compound	space group	case	functional	remark	result	observed
FrSr2F5	I4/mmm	-	DD-r2SCANH	-	theoretical direct band gap 10.77 eV	-
In4Al3P4As3	R3m, rhombohedral	-	MS2	-	theoretical direct band gap 1.160 eV	-
InScZnO4	R3m, rhombohedral	constrained to the InGaZnO4 lattice	HSE06	-	theoretical direct band gap 3.806 eV	-
MgIn2Te4	P-42m, tetragonal	-	rSCAN	-	theoretical direct band gap 1.198 eV	-
sphalerite-type CdSe	-	-1.2% (110) biaxial strain	SCAN+rVV10	-	theoretical direct band gap 0.886 eV	unstrained CdSe (zincblende, F-43m): band gap 1.7 eV (300 K)
ScTaO4	I41/amd, tetragonal	-	PBEsol+U	-	theoretical direct band gap 3.896 eV	-
SrTe	P63/mmc, hexagonal	under uniaxial strain of -2.4% in the [11-20] direction	evGW0@r2SCAN	-	theoretical direct band gap 3.421 eV	unstrained SrTe (Fm-3m): smallest direct gap 3.6 eV (optical spectroscopy)
Rb2InBiI6	R3, rhombohedral	under an applied pressure of 3 GPa	HSE06	-	theoretical direct band gap 1.291 eV	-
ZrSSe	P21/m, monoclinic	-0.75% (100) biaxial strain	GW (G0W0@PBE)	-	theoretical direct band gap 1.418 eV	-
GaAl3N4	Cm, monoclinic	-	PBEsol+D3(BJ)	-	theoretical direct band gap 3.588 eV	Al0.75Ga0.25N (alloy, wurtzite, P63mc): band gap 5.25 eV (film, 300 K, deep-UV photoluminescence)
BiGaO3	Cm, monoclinic	-1% (001) biaxial strain	mBJ	-	theoretical direct band gap 4.054 eV	-
MgHgO2	R-3m, rhombohedral	under uniaxial strain of +2% in the [1-100] direction	DD-RSH-CAM	-	theoretical direct band gap 4.639 eV	-
Bi3SbSe2Te4	R3m, rhombohedral	-	HSE06+D3(BJ)	-	theoretical direct band gap 0.645 eV	-
Zn2PN3	Cmc21, orthorhombic	+2% (010) biaxial strain	B1WC	-	theoretical direct band gap 4.635 eV	-
rhombohedral WS2	-	-	DD-RSH-CAM	-	theoretical direct band gap 2.368 eV	smallest direct gap 2.06 eV (3R, 77 K, A exciton transition energy, exciton binding not added)
Cd2Mg2STe3	P3m1, trigonal	-	HLE16	-	theoretical direct band gap 2.189 eV	-
BaGaAlSe4	P4/nbm, tetragonal	+1.5% biaxial (001) strain at constant perpendicular cell length	r2SCANh	-	theoretical direct band gap 3.233 eV	-
PdSe2	P21/c, monoclinic	-1% (001) biaxial strain	optB88-vdW	doubtful: the gap is so narrow that the bands may be crossed or inverted	theoretical direct band gap 0.340 eV	-
MgCN2	P63/mmc, hexagonal	under uniaxial strain of -3.6% in the [1-100] direction	HSE06	-	theoretical direct band gap 5.249 eV; strain-induced change in total energy 6.501 meV atom⁻¹; stress along the uniaxial loading direction (positive for tension) -5.140 GPa	-
Cd4SnSSe4	R3m, rhombohedral	constrained to the Pb4SnSSe4 lattice	HSE06	-	theoretical direct band gap 1.102 eV	-
NaBaLaI6	P3, trigonal	-	r2SCAN+D3(BJ)	-	theoretical direct band gap 2.745 eV	-
AcZn2PN4	I-42m, tetragonal	+2.25% biaxial (100) strain at constant perpendicular cell length	HSE06	-	theoretical direct band gap 2.870 eV	-
LiBeSb	F-43m, cubic	-	HSE06	-	theoretical direct band gap 2.553 eV	-
Bi2Se2Te	Immm, orthorhombic	-	DD-r2SCANH	-	theoretical direct band gap 0.832 eV	Bi2Se2Te (alloy, R-3m): band gap 0.25 eV (ARPES at 10-80 K)
ZnSnP2	P-4m2, tetragonal	-	PBEsol+SOC	-	theoretical direct band gap 0.476 eV	ZnSnP2 (chalcopyrite, I-42d): band gap 1.66 eV (at Γ)
ScOBr	Imma	-	HSE06+D3(BJ)	-	theoretical direct band gap 5.116 eV	-
GeSi5C6	P3m1, trigonal	constrained to the SnSi5C6 lattice	rev-vdW-DF2	-	theoretical direct band gap 3.088 eV	-
K2LiAlH6	Fm-3m	-0.8% biaxial strain in the (001) plane	r2SCAN	-	theoretical direct band gap 3.569 eV	-
AgAlSe2	P3m1, trigonal	under uniaxial strain of -1.5% in the [1-100] direction	GW (G0W0@HSE06)	-	theoretical direct band gap 2.319 eV	unstrained AgAlSe2 (chalcopyrite, I-42d): band gap 2.55 eV
PbSiO4	I-4	-	HSE06	-	theoretical direct band gap 4.079 eV	-
GaAlInB2N5	Cm, monoclinic	-2.4% (001) biaxial strain	GW (G0W0@r2SCAN)	-	theoretical direct band gap 3.336 eV	-
Sn2Sb2Te5	P-3m1	-	r2SCAN+SOC	doubtful: the gap is so narrow that the bands may be crossed or inverted	theoretical direct band gap 0.068 eV	-